First-principles data

trigonal GaAl2N3 (space group P-3m1), external pressure of 2 GPa by HSE06 hybrid DFT -> computed electronic band gap 4.38 eV [lab value: GaAl2N3 (alloy, P63mc): band gap = 4.87 eV (film, optical transmittance and reflectance)]